DFT results

When C6H18AlCl3N2 [Pnma] (-1% uniaxial strain along [100]) is calculated with r²SCAN+D4, the cell volume per atom is 9.9 Å^3/atom. Experiment gives unstrained C6H18AlCl3N2 (Pnma) a volume of 10.38 Å³/atom (203 K, diffraction).
We ran PET-OMat-S (machine-learned potential) on InMn3Zr2 [R-3m, rhombohedral] (at 5 GPa) and found that its cell volume per atom is 15.7 Å^3/atom.
We ran PET-OMat-S (machine-learned potential) on TaNbAu8Ag2 [P4/mmm] and found that its cell volume per atom is 17.8 Å^3/atom.
When Cu2Cr3SbSe8 [R-3m] (spins parallel) is calculated with OFR2, the cell volume per atom is 20.5 Å^3/atom.